Calculated properties

PbSeO3 in P21/m
functional: r2SCAN+rVV10
atomic volume: 15.5 A^3/atom
observed: volume 15.93 Å³/atom (diffraction)

ThTaN3 in Cmcm
functional: DFT (r2SCAN)
atomic volume: 13.0 A^3/atom

orthorhombic Ti₃OsSi₃ in No. 63
functional: DFT (r2SCAN)
atomic volume: 14.8 A^3/atom

cubic Hf₄C₃ in No. 221
functional: DFT (r2SCAN)
atomic volume: 14.1 A^3/atom

orthorhombic Ni₂Mn₂Th₅N₉ in No. 71
functional: r2SCAN+rVV10
atomic volume: 13.3 A^3/atom

monoclinic UO₂Cl₂·H₂O in No. 11, without spin polarization
functional: r2SCAN+rVV10
atomic volume: 16.7 A^3/atom

Mg6SbAsN2 in Pmma
functional: r2SCAN+rVV10
atomic volume: 15.5 A^3/atom

tetragonal CsRu₂Au₂Ga₄ in No. 139
functional: r2SCAN+rVV10
atomic volume: 20.6 A^3/atom

GdIn16CrAs6Se36 in P1
functional: r2SCAN+rVV10
atomic volume: 27.1 A^3/atom

rhombohedral HgZr₄N₃ in No. 166
functional: DFT (r2SCAN)
atomic volume: 14.6 A^3/atom

Pt4Bi3Sb5 in R3
functional: DFT (PBEsol)
atomic volume: 23.5 A^3/atom

rhombohedral Tl₄AgNb₃O₁₄ in No. 166
functional: DFT (r2SCAN)
atomic volume: 13.2 A^3/atom

rhombohedral Ga₄SeS₃ in No. 160
functional: DFT (r2SCAN)
atomic volume: 23.4 A^3/atom

hexagonal Zr₂Fe₂GeSi in No. 174
functional: DFT (r2SCAN)
atomic volume: 15.7 A^3/atom

tetragonal rubidium aluminate (RbAlO₂) in No. 122
functional: DFT (r2SCAN)
atomic volume: 15.5 A^3/atom
observed: RbAlO2 (Fd-3m): volume 15.47 Å³/atom (diffraction)

monoclinic lanthanum yttriate (LaYO₃) in No. 12
functional: DFT (PBEsol)
atomic volume: 14.5 A^3/atom

rhombohedral NaCdIn₃(P₂S₆)₃ in No. 146
functional: r2SCAN+rVV10
atomic volume: 22.6 A^3/atom

CaCu5-type LaCu₅
functional: DFT (r2SCAN)
atomic volume: 15.6 A^3/atom

tetragonal TlAg₄Zn₈Al₃Te₁₆ in No. 115
functional: HSEsol
atomic volume: 29.3 A^3/atom

K2CuVTe4 in Fddd
functional: r2SCAN+rVV10
atomic volume: 32.5 A^3/atom

trigonal LuMg₂AuO₄ in No. 164
functional: HSEsol
atomic volume: 13.3 A^3/atom

tetragonal Cs₂NaLi₄SbTe₂ in No. 139
functional: HSE06+D3
atomic volume: 26.2 A^3/atom

Nb9VO25 in I-4
functional: DFT (r2SCAN)
atomic volume: 13.6 A^3/atom

hexagonal Ti₂Ge₂N in No. 194
functional: DFT (r2SCAN)
atomic volume: 13.9 A^3/atom

cubic La₂Pt₂O₇ in No. 227
functional: DFT (r2SCAN)
atomic volume: 13.3 A^3/atom

tetragonal Li₂LaGaO₄ in No. 121
functional: r2SCAN0
atomic volume: 11.4 A^3/atom

orthorhombic Hf₂Ta₅W₂N₁₀ in No. 25
functional: DFT (r2SCAN)
atomic volume: 12.0 A^3/atom

tetragonal ScTa₄₀Sb₈Se₈ in No. 123
functional: DFT (r2SCAN)
atomic volume: 21.3 A^3/atom

Sr4Zr2TiO8Se2 in Pc
functional: DFT (r2SCAN)
atomic volume: 16.2 A^3/atom

triclinic Ni₂Pd₁₃ in No. 2
functional: DFT (r2SCAN)
atomic volume: 14.5 A^3/atom

monoclinic TaAsO₅ in No. 5
functional: DFT (r2SCAN)
atomic volume: 15.1 A^3/atom

monoclinic Mn₂Fe₂NiBi₄ in No. 12
functional: DFT (r2SCAN)
atomic volume: 21.2 A^3/atom